MnCo3Ge2 (P-3m1) by r2SCAN => calculated E_gap 0.00 eV
cubic zirconium pyrovanadate (Pa-3) by HSE06 => calculated E_gap 4.14 eV [measured: optical gap = 2.05 eV (ceramic, 298 K, UV-vis absorption)]
CsPO3 (Pnma) by HSE06 => calculated E_gap 6.54 eV
Hf5Ga3 (I4/mcm) by PBEsol => calculated E_gap 0.00 eV
tetragonal Fe2YSi2 (I4/mmm), spin polarization neglected by r2SCAN => calculated E_gap 0.00 eV
layered lithium trititanate by HSE06 => calculated E_gap 4.82 eV
tetragonal LiCsBr2 (P4/nmm) by HSE06 => calculated E_gap 5.53 eV
cubic AlLiNa2H6 (Fm-3m) by HSE06 => calculated E_gap 3.79 eV
orthorhombic GaInBa2O5 (Imma) by HSE06 => calculated E_gap 2.91 eV
HgSO4 (F-43m) by HSE06 => calculated E_gap 3.63 eV [measured: HgSO4 (Pmn21): band gap = 4.13 eV (298 K, UV-Vis-NIR transmittance)]
Zn5TeS4 (I-4m2) by HSE06 => calculated E_gap 2.02 eV
antifluorite diberyllium carbide by HSE06 => calculated E_gap 1.91 eV
orthorhombic MgBa3O4 (Amm2) by r2SCAN => calculated E_gap 1.98 eV
tetragonal Zn2CdMgSe4 (I-42m) by HSE06 => calculated E_gap 2.38 eV
Na2GeS3 (P21/c) by HSE06 => calculated E_gap 3.68 eV
SrPr2Si2S8 (Cc) by r2SCAN (remark: 4f levels left out) => calculated E_gap 3.09 eV
Mn2NiPtSb2 (R3m) by r2SCAN => calculated E_gap 0.00 eV
trigonal Zn2PbF6 (P-31m) by HSE06 => calculated E_gap 5.68 eV
rhombohedral Zn4TeSe3 (R3m) by HSEsol => calculated E_gap 1.40 eV
K2CeTe3O12 (R-3m) by HSE06 => calculated E_gap 3.46 eV
trigonal SbSe (P-3m1) by optB86b-vdW => calculated E_gap 0.00 eV
orthorhombic Y3Gd5O12 (I2_12_12_1) by HSE06 => calculated E_gap 5.30 eV
orthorhombic CuSiO3 (copper(II) metasilicate) (Pmma) by r2SCAN+U => calculated E_gap 2.45 eV [measured: CuSiO3 (dehydrated dioptase, R-3): band gap = 3.52 eV (powder, 300 K, UV-VIS reflectance)]
tetragonal NiLaSi (I4_1md) by r2SCAN => calculated E_gap 0.00 eV [measured: band gap = 0 eV (a metal, no gap)]
tetragonal KReO4 (potassium tetraoxorhenate(VII)) (I4_1/a) by HSE06 => calculated E_gap 5.67 eV
Mg2ZnTe3 (Cc) by QSGW => calculated E_gap 3.97 eV
rhombohedral InSbTe3 (R3m) by HSE06 => calculated E_gap 0.30 eV
γ-In2Se3 (P61) by HSE06 => calculated E_gap 1.95 eV [measured: band gap = 1.81 eV (γ)]
BaHgS2 (Pmc21) by HSE06 => calculated E_gap 1.98 eV
cubic Li2NaSb (Fm-3m) by r2SCAN+rVV10 => calculated E_gap 1.18 eV
monoclinic SiAsS (C2/m) by r2SCAN+rVV10 => calculated E_gap 1.47 eV
CuAu-ordered AlGaAs2 by HSE06 => calculated E_gap 1.84 eV